First-principles data

compound; symmetry; case; method; remark; result; measured
InGaAsSb; Pmm2; -; PBE+D3; -; average volume per atom 29 Å3/atom; -
TaNb2VO10; Pm; -0.75% uniaxial strain along [100]; r2SCAN+D3(BJ); doubtful; directional harmonic mean hole mass ⟨1/mh*⟩⁻¹ 2.168 m_0; -
P; -; two-dimensional crystal; MS2; -; E_vac − E_VBM 5.3 eV; -
Ru₅Rh; P3̄m1; -; AM05; -; average volume per atom 13 Å3/atom; -
Al₂NP; P6̄m2; P = 6 GPa; PBE+D3(BJ); -; relative volume change -7.571 %; -
ordered CdSn₀.₅Ge₀.₅O₃; R3; -; GGA-PBEsol; doubtful; unit-cell edge length c 13.45 Å; -
low quartz (SiO₂); -; (112̄0) in-plane biaxial strain of +1.5%; GGA-PBE; -; calculated direct band gap 6.124 eV; unstrained SiO2 (P42/mnm): optical gap = 8.75 eV (single crystal, 290 K, optical absorption threshold)
MgSnN₂; R3̄m; -; GGA-PBEsol; -; calculated direct band gap 2.105 eV; MgSnN2 (alloy, Fm-3m): band gap = 2.3 eV
SnGe2SiO8; C2/m; -1% biaxial strain in the (001) plane; GGA-PBEsol; -; calculated VBM–CBM gap 2.0 eV; -
BaPb2Sn3O9; P4/mmm; -; GGA-PBE; -; CBM effective mass 0.21 m_0; -
clinopyroxene CoGeO₃; -; FM; GGA-PBEsol; -; largest local magnetic moment (spin contribution) 2.549 μ_B; CoGeO3 (C2/c): ordered moment = 4.39 μB (single crystal, for Co, 3 K, single-crystal neutron diffraction)
TlAlAs₂; P4/mmm; -; GGA-PBE; -; DOS within ~0.2 eV of EF 0.385 states/eV per atom; -